Crystal	Symmetry	Method	Largest local moment [Bohr magnetons]	Js [T]	Energy change from FM to the most stable non-FM ordering [meV per magnetic atom]	expt.
monoclinic GdTaO4	P2/c, #13	DFT (PBE)	6.81	0.00	-2	GdTaO4 (C2/c): saturation moment per atom 1.147 μB (powder, saturating magnetisation at 2 K and 9 T)